Simulation summary

compound & symmetry & system & experimental value & method & volume [Å³ per atom] \\
\hline
hexagonal close-packed Li & - & +3% uniaxial strain along [0001] & unstrained Li (P63/mmc): volume 21.34 Å³/atom (78 K, diffraction) & r2SCAN & 21.5 \\
B1 CaSe & - & at 4 GPa & - & PBE & 24.6 \\
GaBAs2 & R3m & - & - & PBEsol & 18.0 \\
ZrS & P4/nmm & - & volume 19.88 Å³/atom (diffraction) & rVV10 & 18.5 \\